Computed values

HSE06 run on hexagonal ZnTe in P6_3mc, under biaxial strain of +2.4% in the (10-10) plane, other dimensions fixed finished: calculated smallest direct gap = 1.942 eV [expt.: ZnTe (P63mc): band gap 2.3 eV (nanostructure, micro-photoluminescence of single nanowires at room temperature)]